Within DFT (PBE), zincblende MgS is found to have a lattice constant a of 5.700 Å. In experiments on MgS (F-43m), a = 5.62 Å (zincblende). cotunnite-type PbBr2 was studied in HSEsol, where its lattice constant a equals 7.984 Å, its lattice constant b equals 4.687 Å and its lattice constant c equals 9.647 Å. In the lab, PbBr2 (Pnma) shows a = 8.068, b = 4.767, c = 9.466 Å (diffraction, on the paper's own axes). Within optB88-vdW, cubic La2O3 is found to have a lattice constant a of 11.381 Å. In experiments on it, a = 11.38 Å (bixbyite type). GaTb4SbS9 (Aea2) was studied in LAK, where its lattice constant a equals 13.681 Å, its lattice constant b equals 14.107 Å and its lattice constant c equals 14.341 Å. When GaTb4SbS9 (Aea2) is measured, a = 13.53, b = 13.85, c = 14.05 Å (293 K, diffraction, on the paper's own axes).